DFT results

BiSbSe₃ (R3m), free-standing 2D crystal, 1 layer by HSE06+D3(BJ) => computed bandgap 1.20 eV
MgIr2Si (Fm-3m) by LDA => computed bandgap 0.00 eV
WSSe (R3m), sheet, 2 layers by HSE06@PBE => computed bandgap 1.47 eV [measured: WSSe (R3m): optical gap 1.77 eV (film, 1 layer, 295 K, micro-photoluminescence peak)]
(110) Ta₂Nb₃CN₄ surface (I4/mmm), 6.6 Å film by PBE => computed bandgap 0.00 eV
(100) ordered Sc₀.₈Al₀.₂N surface (C2/m), 4.5 Å film by HSEsol => computed bandgap 0.00 eV
ScAl₂InO₆ (R3) by r2SCAN => computed bandgap 4.47 eV
CoNi2PdGe2Si2 (Pm) by LAK => computed bandgap 0.00 eV
alpha-GeSe (Pnma), free-standing 2D crystal, 2 layers by PBE => computed bandgap 1.03 eV [measured: GeSe (Pnma): band gap 1.26 eV (nanostructure, 4 layers, diffuse reflectance)]
ordered Ba₀.₅Sr₀.₅O (R3̄m) by HSE06@PBE => computed bandgap 4.20 eV
1T-HfSe₂, free-standing 2D crystal, 4 layers by HSE06@PBE => computed bandgap 1.13 eV [measured: bulk HfSe2 (P-3m1): band gap 1.1 eV]
NaLiTaNbO₆ (R3) by PBE0@PBE => computed bandgap 5.81 eV
NiCuAl3 (P-3m1), (11-20) surface, 6.1 Å film by PBEsol => computed bandgap 0.00 eV
ZrSnS₂TeSe, free-standing 2D crystal by revPBE => computed bandgap 0.00 eV
Sr₄MgZnN₄ (Cmmm) by HSE06@PBE => computed bandgap 1.04 eV
Si by HSEsol => computed bandgap 1.08 eV [measured: band gap 1.1 eV (diamond cubic)]
GeSb2Se2Te2 (R3m) by PBEsol => computed bandgap 0.23 eV
GeTe, slab cut parallel to the (100) plane, about 12 Å thick, with Pb for the outermost Ge by PBEsol => computed bandgap 0.00 eV
(001) Na₂CdSnS₄ surface (I4̄2m), 13.1 Å film by HSE06@PBE => computed bandgap 1.59 eV
(110) GeNiSi surface (F4̄3m), 5.9 Å film by PBE => computed bandgap 0.00 eV
(100) Bi₂O₂Se surface (I4/mmm), 3.9 Å film by PBE => computed bandgap 1.50 eV
Tl₃NbSe₄ (I4̄3m) by PBE => computed bandgap 2.09 eV
ordered Al₁.₅Ga₀.₅O₃ (Cm) by revPBE => computed bandgap 3.88 eV [measured: Al1.5Ga0.5O3 (alloy, R-3c): band gap 7.88 eV (film, XPS energy-loss onset)]
W₂MoS₄Se₂ (Cm), free-standing 2D crystal, 2 layers by HSE06@PBE => computed bandgap 1.66 eV
1T-TiSSe (P3m1), sheet, 1 layer by LDA => computed bandgap 0.00 eV
(110) rutile-type SiO₂ surface, 14.8 Å film by r2SCAN => computed bandgap 4.78 eV [measured: bulk SiO2 (P42/mnm): optical gap 8.75 eV (single crystal, 290 K, optical absorption threshold)]
SbPO₄ (P2₁/m) by PBEsol => computed bandgap 3.61 eV
Bi₃Se₄ (R3̄m) by r2SCAN+rVV10 => computed bandgap 0.00 eV
(010) HfSn₃O₈ surface (Cmmm), 6.9 Å film by PBE => computed bandgap 1.67 eV
Al5PAs3Sb (Cm), (010) surface, 6.1 Å film by LDA => computed bandgap 0.21 eV
CaTiO₃ (R3̄) by LDA => computed bandgap 3.62 eV [measured: CaTiO3 (perovskite, Pnma): band gap 3.5 eV (approximate)]
InAl₂N₃ (Pm) by HSE06@PBE => computed bandgap 2.70 eV
(001) tetragonal SrWO₄ surface, 5.9 Å film by HSE06@PBE => computed bandgap 6.43 eV